DFT results

chromium(III) arsenate in I4_1md, tetragonal was studied in GGA-PBE, where its maximum local magnetic moment equals 2.17 μB, its μ_0M_s equals 0.00 T, its abs((N_↑ − N_↓)/(N_↑ + N_↓)) at EF equals 0.0 % and its energy advantage of parallel spin alignment over the best alternative arrangement equals -33 meV per magnetic atom.

Within r²SCAN, GdTaNb3C5 in R3m, rhombohedral is found to have a maximum local magnetic moment of 6.91 μB, a μ_0M_s of 0.67 T, an abs((N_↑ − N_↓)/(N_↑ + N_↓)) at EF of 2 % and an energy advantage of parallel spin alignment over the best alternative arrangement of 6 meV per magnetic atom.

Within r²SCAN, RbFe2S3 in Cmcm, orthorhombic is found to have a maximum local magnetic moment of 3.09 μB, a μ_0M_s of 0.00 T and an energy advantage of parallel spin alignment over the best alternative arrangement of -513 meV per magnetic atom.

Within r²SCAN, MnRuAs in P4/nmm, tetragonal is found to have a maximum local magnetic moment of 3.95 μB, a μ_0M_s of 0.00 T, an abs((N_↑ − N_↓)/(N_↑ + N_↓)) at EF of 0.0 % and an energy advantage of parallel spin alignment over the best alternative arrangement of -46.5 meV per magnetic atom. Measurements on MnRuAs (Fe2P type, P-62m) find a saturation moment per atom of 1.3 μB.

CsCoO2 in I4_122, tetragonal was studied in r²SCAN+U, where its maximum local magnetic moment equals 2.69 μB, its μ_0M_s equals 0.00 T and its energy advantage of parallel spin alignment over the best alternative arrangement equals -333 meV per magnetic atom. As measured, CsCoO2 (Cmce) has an ordered moment of 2.628 μB (for Co, 300 K, neutron powder diffraction).

CsFe3O6 in P312 was studied in r²SCAN+U (remark: the magnetic order is undecided), where its maximum local magnetic moment equals 3.95 μB, its μ_0M_s equals 0.22 T and its energy advantage of parallel spin alignment over the best alternative arrangement equals -29 meV per magnetic atom.

MnTaWO6 in P42nm was studied in GGA-PBE, where its maximum local magnetic moment equals 3.74 μB, its μ_0M_s equals 0.00 T and its energy advantage of parallel spin alignment over the best alternative arrangement equals -15 meV per magnetic atom.

Within r²SCAN+U, Sr3Fe4O7 in Cmmm, orthorhombic is found to have a maximum local magnetic moment of 3.37 μB, a μ_0M_s of 0.00 T and an energy advantage of parallel spin alignment over the best alternative arrangement of -114 meV per magnetic atom.

Within r²SCAN, TaNi in Pm-3m, cubic is found to have a maximum local magnetic moment of 0.42 μB, a μ_0M_s of 0.32 T, an abs((N_↑ − N_↓)/(N_↑ + N_↓)) at EF of 26 % and an energy advantage of parallel spin alignment over the best alternative arrangement of 7 meV per magnetic atom.

Ce4B7C9 in Pmm2, orthorhombic was studied in r²SCAN, where its maximum local magnetic moment equals 0.82 μB, its μ_0M_s equals 0.00 T, its abs((N_↑ − N_↓)/(N_↑ + N_↓)) at EF equals 0.0 % and its energy advantage of parallel spin alignment over the best alternative arrangement equals -13 meV per magnetic atom.

Within r²SCAN+rVV10, U6Ni6Sb5As3 in R3, rhombohedral is found to have a maximum local magnetic moment of 1.97 μB, a μ_0M_s of 0.36 T and an energy advantage of parallel spin alignment over the best alternative arrangement of 6 meV per magnetic atom.

Np2Se4S in P4_2/nmc, tetragonal was studied in r²SCAN (remark: the magnetic order is undecided), where its maximum local magnetic moment equals 3.46 μB, its μ_0M_s equals 0.51 T, its abs((N_↑ − N_↓)/(N_↑ + N_↓)) at EF equals 88 % and its energy advantage of parallel spin alignment over the best alternative arrangement equals 4 meV per magnetic atom.

RaOs2O6 in P63/mcm was studied in r²SCAN (remark: the magnetic order is undecided), where its maximum local magnetic moment equals 1.16 μB and its μ_0M_s equals 0.00 T.

CrVMo2O6 in R3, rhombohedral was studied in r²SCAN+U+rVV10 (remark: the magnetic order is undecided), where its maximum local magnetic moment equals 2.44 μB, its μ_0M_s equals 0.00 T and its energy advantage of parallel spin alignment over the best alternative arrangement equals -158.6 meV per magnetic atom.

ordered CoIn0.2Ga0.8 in R-3m, rhombohedral was studied in r²SCAN, where its maximum local magnetic moment equals 0.99 μB, its μ_0M_s equals 0.19 T and its abs((N_↑ − N_↓)/(N_↑ + N_↓)) at EF equals 2 %.

LiCoO2 in C2/m was studied in r²SCAN, where its maximum local magnetic moment equals 2.43 μB, its μ_0M_s equals 0.36 T and its energy advantage of parallel spin alignment over the best alternative arrangement equals 17 meV per magnetic atom.

vanadium(IV) chloride in P-43m, cubic was studied in r²SCAN+rVV10, where its maximum local magnetic moment equals 0.86 μB, its μ_0M_s equals 0.00 T and its energy advantage of parallel spin alignment over the best alternative arrangement equals -8 meV per magnetic atom.

Ni9O10 in C2/m, monoclinic was studied in r²SCAN+U, where its maximum local magnetic moment equals 1.69 μB, its abs((N_↑ − N_↓)/(N_↑ + N_↓)) at EF equals 100 % and its energy advantage of parallel spin alignment over the best alternative arrangement equals -53 meV per magnetic atom.

Within r²SCAN, FeAuS2 in I-42d, tetragonal is found to have a maximum local magnetic moment of 3.35 μB and a μ_0M_s of 0.00 T.

Within r²SCAN+rVV10, NiTcO3 in R-3 (remark: the magnetic order is undecided) is found to have a maximum local magnetic moment of 1.54 μB, a μ_0M_s of 0.00 T and an energy advantage of parallel spin alignment over the best alternative arrangement of -228.2 meV per magnetic atom.

vanadium(II) iodide in Pnnm, orthorhombic was studied in r²SCAN+U+rVV10, where its maximum local magnetic moment equals 2.69 μB, its μ_0M_s equals 0.37 T and its energy advantage of parallel spin alignment over the best alternative arrangement equals 4.4 meV per magnetic atom.

Ca2Hg2FeO5 in R3m, rhombohedral was studied in r²SCAN+U, where its maximum local magnetic moment equals 3.70 μB, its μ_0M_s equals 0.00 T and its energy advantage of parallel spin alignment over the best alternative arrangement equals -102 meV per magnetic atom.

Rb2FeF6 in I4/mmm, tetragonal was studied in r²SCAN+U (remark: the magnetic order is undecided), where its maximum local magnetic moment equals 3.29 μB, its μ_0M_s equals 0.30 T and its energy advantage of parallel spin alignment over the best alternative arrangement equals 0.0 meV per magnetic atom.

Within r²SCAN, Sr2FeIrO6 in P4/mmm, tetragonal is found to have a maximum local magnetic moment of 3.55 μB, a μ_0M_s of 0.61 T, an abs((N_↑ − N_↓)/(N_↑ + N_↓)) at EF of 55 % and an energy advantage of parallel spin alignment over the best alternative arrangement of 8 meV per magnetic atom.